compound, space group, case, experimental value, method, result
Bi1 I1 Te1, "P3m1, #156", geometry: r2SCAN-rVV10, Bi1 I1 Te1 (P-3m1): band gap = 0.38 eV, r²SCANh, computed direct band gap 1.89 eV
Tl2S, R3, on the r2SCAN+rVV10 structure, "band gap = 1.12 eV (anti-CdI2-type superstructure, optical absorption)", HISS, computed electronic band gap 1.44 eV